compound & space group & experimental value & method & remark & result \\
\hline
Zn$_{12}$ScZrTi$_4$O$_7$N$_{11}$ & Pc & - & hybrid DFT (HSE06) & - & calculated smallest valence-to-conduction band separation at the same k-point 3.65 eV; volumetric mass density 5.18 g/cc; formation energy with respect to competing phases 48 meV per atom \\
Ca$_4$PrTb$_3$Al$_4$Te$_{16}$ & P-1 & - & hybrid DFT (HSE06) & 4f levels left out & calculated smallest valence-to-conduction band separation at the same k-point 2.14 eV; calculated energy gap including spin-orbit interaction 1.78 eV \\
PrPaO$_4$ (praseodymium protactinium oxide) & C2/m & - & hybrid DFT (HSE06) & 4f levels left out & calculated smallest valence-to-conduction band separation at the same k-point 4.80 eV \\
KLaBiScO$_6$ & Pc & - & hybrid DFT (HSE06) & - & calculated smallest valence-to-conduction band separation at the same k-point 3.48 eV \\
GdHO & Pnma & - & hybrid DFT (HSE06) & - & calculated smallest valence-to-conduction band separation at the same k-point 4.47 eV; calculated energy gap including spin-orbit interaction 3.84 eV \\
RbCuHfS3 & Cmcm & band gap 1.7 eV (powder, diffuse reflectance) & hybrid DFT (HSE06) & - & calculated smallest valence-to-conduction band separation at the same k-point 1.70 eV; calculated energy gap including spin-orbit interaction 1.70 eV; volumetric mass density 5.17 g/cc; formation energy with respect to competing phases -75 meV per atom \\
MgSnSe$_3$ (magnesium tin selenide) & Fddd & - & hybrid DFT (HSE06) & - & calculated smallest valence-to-conduction band separation at the same k-point 1.35 eV \\
Y$_2$FeGaO$_6$ (yttrium iron gallium oxide) & P31m & - & DFT (r2SCAN) & - & calculated smallest valence-to-conduction band separation at the same k-point 1.31 eV \\